Calculations on VBaN2 in Cmce with r2SCAN yield a one-dimensional r.m.s. amplitude of vibration of barium atoms at 298 K of 0.092 angstrom, a one-dimensional r.m.s. amplitude of vibration of vanadium atoms at 298 K of 0.075 angstrom and a one-dimensional r.m.s. amplitude of vibration of nitrogen atoms at 298 K of 0.099 angstrom. Calculations on PdIrB in Fdd2 with r2SCAN yield an RMS atomic displacement (Ir, a axis, 298 K) of 0.064 angstrom, an Ir rms displacement from equilibrium along b, ⟨u_b²⟩^(1/2), at 298 K of 0.058 angstrom, a root-mean-square displacement of iridium along the c axis at 298 K of 0.060 angstrom, an RMS atomic displacement (Pd, a axis, 298 K) of 0.085 angstrom, a Pd rms displacement from equilibrium along b, ⟨u_b²⟩^(1/2), at 298 K of 0.078 angstrom and a root-mean-square displacement of palladium along the c axis at 298 K of 0.081 angstrom. With r2SCAN, we obtain for Ba 3d in BaMn2P4O14 in P-1 (reference: barium, in space group 229) a binding energy EB (E_VBM = 0) of 779.58 eV, a binding energy shift ΔEB of -0.92 eV, a core-level shift in the initial-state approximation of -3.28 eV and a final-state screening contribution to the chemical shift of 2.37 eV. Calculations on Pd3Sr2P3 in Immm with r2SCAN yield a cell volume per atom of 19.1 Å3/atom. In experiments on Pd3Sr2P3 (Pmmm), the volume is 18.92 Å³/atom (diffraction).